With DFT (PBE), we obtain for AuInSn2 (space group P-3m1) a unit-cell parameter a of 4.508 Å, a lattice constant c of 6.217 Å, a density of 8.337 g cm⁻³ and an average distance from each atom to its closest neighbor of 2.922 Å.
Calculations on wurtzite carborundum with DFT (PBEsol) yield a unit-cell parameter a of 3.075 Å, a lattice constant c of 5.047 Å, a density of 3.221 g cm⁻³, an average distance from each atom to its closest neighbor of 1.883 Å, a d_min(Si–first shell) of 1.883 Å and a longest center-to-vertex distance in the Si coordination polyhedron of 1.897 Å. Experiment gives it a = 3.08 Å (2H, approximate value) and a density of 3.2 g/cm³ (2H wurtzite, single crystal, X-ray density, X-ray diffraction).
Calculations on rhombohedral GaInNi4Mn2 (space group R-3m) with DFT (PBEsol) yield a unit-cell parameter a of 4.116 Å, a lattice constant c of 20.36 Å, a density of 8.825 g cm⁻³, an average distance from each atom to its closest neighbor of 2.448 Å, a d_min(Mn–first shell) of 2.450 Å and a longest center-to-vertex distance in the Mn coordination polyhedron of 2.932 Å.
With DFT (PBE), we obtain for orthorhombic NiMnZr (space group Amm2) a unit-cell parameter a of 7.996 Å, a length of lattice vector b of 4.922 Å and a lattice constant c of 8.723 Å.
Calculations on orthorhombic Co2Mg4O7 (space group Cmc21) with PBE+U yield a unit-cell parameter a of 12.03 Å, a length of lattice vector b of 5.299 Å and a lattice constant c of 8.420 Å.
Calculations on trigonal Sn2CuPt (space group P-3m1) (+1.6% biaxial strain in the (0001) plane) with DFT (PBEsol) yield a unit-cell parameter a of 4.195 Å, a lattice constant c of 5.147 Å, a density of 10.50 g cm⁻³, an average distance from each atom to its closest neighbor of 2.657 Å, a d_min(Cu–first shell) of 2.574 Å and a longest center-to-vertex distance in the Cu coordination polyhedron of 2.744 Å.
Calculations on orthorhombic VNbP2 (space group Imm2) (-4.5% biaxial strain in the (001) plane) with DFT (PBE) yield a unit-cell parameter a of 3.098 Å, a length of lattice vector b of 3.139 Å, a lattice constant c of 11.61 Å, a density of 6.054 g cm⁻³, an average distance from each atom to its closest neighbor of 2.405 Å and a d_min(V–first shell) of 2.380 Å.
With DFT (r2SCAN), we obtain for a two-dimensional (2D) nanosheet of hafnium(IV) sulfide (HfS2) a unit-cell parameter a of 3.646 Å, an average distance from each atom to its closest neighbor of 2.547 Å, a z_max − z_min of the atomic positions of 2.869 Å, a d_min(Hf–first shell) of 2.547 Å and a longest center-to-vertex distance in the Hf coordination polyhedron of 2.547 Å.
Calculations on orthorhombic Al3Sc4N7 (space group Immm) (+1.2% biaxial strain in the (001) plane) with DFT (PBEsol) yield a unit-cell parameter a of 3.059 Å, a length of lattice vector b of 4.419 Å, a lattice constant c of 21.13 Å, a density of 4.172 g cm⁻³, an average distance from each atom to its closest neighbor of 2.122 Å and a d_min(Al–first shell) of 2.042 Å.
With DFT (PBEsol), we obtain for monoclinic PtCo2Fe (space group P2/m) a unit-cell parameter a of 4.413 Å, a length of lattice vector b of 2.611 Å, a lattice constant c of 4.448 Å, a density of 12.64 g cm⁻³, an average distance from each atom to its closest neighbor of 2.564 Å and a β angle of the conventional unit cell of 109.1 degrees.
Calculations on rhombohedral RuMnO3 (space group R3c) (-1% biaxial strain in the (0001) plane) with DFT (PBE) yield a unit-cell parameter a of 4.957 Å, a lattice constant c of 14.46 Å, a density of 6.605 g cm⁻³, an average distance from each atom to its closest neighbor of 1.954 Å, a d_min(O–first shell) of 1.933 Å and a longest center-to-vertex distance in the O coordination polyhedron of 2.110 Å.
Calculations on monoclinic Ni3CoGe2Si2 (space group Pm) (+0.5% biaxial strain in the (001) plane) with DFT (PBEsol) yield a unit-cell parameter a of 5.318 Å, a length of lattice vector b of 3.275 Å, a lattice constant c of 5.694 Å, a density of 7.308 g cm⁻³, an average distance from each atom to its closest neighbor of 2.291 Å and a d_min(Ge–first shell) of 2.320 Å.
With DFT (PBE), we obtain for Zr2Ti3N5 (space group C2/m) (-1.2% uniaxial strain along [001]) a unit-cell parameter a of 10.34 Å, a length of lattice vector b of 3.126 Å, a lattice constant c of 7.538 Å, a density of 6.178 g cm⁻³, an average distance from each atom to its closest neighbor of 2.131 Å and a d_min(Zr–first shell) of 2.198 Å.
With DFT (PBE), we obtain for Sn4SiGe3 (space group Pm) a unit-cell parameter a of 7.199 Å, a length of lattice vector b of 4.332 Å, a lattice constant c of 7.536 Å, a density of 5.093 g cm⁻³, an average distance from each atom to its closest neighbor of 2.593 Å and a β angle of the conventional unit cell of 90.01 degrees.
Calculations on beta-bismuth(I) iodide with r2SCAN+D3(BJ) yield a unit-cell parameter a of 14.84 Å, a length of lattice vector b of 4.374 Å, a lattice constant c of 10.62 Å, a density of 6.820 g cm⁻³, an average distance from each atom to its closest neighbor of 3.080 Å and a β angle of the conventional unit cell of 108.4 degrees. As measured, it has a = 14.353, b = 4.423, c = 10.476 Å (beta, monoclinic base-centred, single crystal, 296 K, single-crystal X-ray diffraction, on the paper's own axes).
With DFT (PBEsol), we obtain for Sr2AlTaO6 (space group C2/m) (+1.5% uniaxial strain along [010]) a unit-cell parameter a of 9.502 Å, a length of lattice vector b of 5.587 Å, a lattice constant c of 5.491 Å, a density of 6.688 g cm⁻³, an average distance from each atom to its closest neighbor of 2.083 Å and a d_min(Ta–first shell) of 1.977 Å.
With DFT (PBEsol), we obtain for hexagonal trirubidium antimonide (-1.2% biaxial strain in the (0001) plane) a unit-cell parameter a of 6.213 Å, a lattice constant c of 11.17 Å, a density of 3.363 g cm⁻³, an average distance from each atom to its closest neighbor of 3.650 Å, a d_min(Sb–first shell) of 3.587 Å and a longest center-to-vertex distance in the Sb coordination polyhedron of 4.046 Å. In the lab, unstrained Rb3Sb (Na3As type, P63/mmc) shows a = 6.283, c = 11.18 Å. In the lab, unstrained Rb3Sb (cubic) shows a density of 3.64 g/cm³ (X-ray density).
With DFT (PBE), we obtain for cubic Ni6Mo6C (space group Fd-3m) a unit-cell parameter a of 10.89 Å. Measurements on Ni6Mo6C (Fd-3m) find a = 10.893 Å (eta (filled Ti2Ni type)).
With DFT (PBE), we obtain for tetragonal Ni3Fe8Hf9 (space group I4/m) a unit-cell parameter a of 9.749 Å and a lattice constant c of 6.340 Å.
Calculations on rhombohedral B2NP (space group R3m) (-2% biaxial strain in the (0001) plane) with DFT (PBE) yield a unit-cell parameter a of 2.856 Å, a lattice constant c of 14.54 Å, a density of 3.230 g cm⁻³, an average distance from each atom to its closest neighbor of 1.680 Å, a d_min(N–first shell) of 1.583 Å and a longest center-to-vertex distance in the N coordination polyhedron of 1.720 Å.
With PBE+U, we obtain for hexagonal Ni11Gd2ErB4 (space group P6/mmm) a unit-cell parameter a of 4.978 Å and a lattice constant c of 10.08 Å.
Calculations on spinel cadmium indium oxide (space group Fd-3m) with DFT (PBE) yield a unit-cell parameter a of 9.332 Å, a density of 6.638 g cm⁻³, an average distance from each atom to its closest neighbor of 2.219 Å, a d_min(O–first shell) of 2.217 Å and a longest center-to-vertex distance in the O coordination polyhedron of 2.234 Å. In experiments on CdIn2O4 (Fd-3m), a = 9.115 Å (spinel) and the density is 6.92 g/cm³ (spinel, powder).
Calculations on TaNb2Ru9 (space group P4/mmm) (-2.4% uniaxial strain along [110]) with DFT (PBE) yield a unit-cell parameter a of 3.848 Å, a lattice constant c of 11.84 Å, a density of 12.09 g cm⁻³, an average distance from each atom to its closest neighbor of 2.686 Å, a d_min(Ta–first shell) of 2.686 Å and a longest center-to-vertex distance in the Ta coordination polyhedron of 2.758 Å.
With DFT (PBEsol), we obtain for tetragonal Ti4ZrN5 (space group I4/m) a unit-cell parameter a of 6.772 Å, a lattice constant c of 4.297 Å, a density of 5.944 g cm⁻³, an average distance from each atom to its closest neighbor of 2.083 Å, a d_min(N–first shell) of 2.067 Å and a longest center-to-vertex distance in the N coordination polyhedron of 2.200 Å.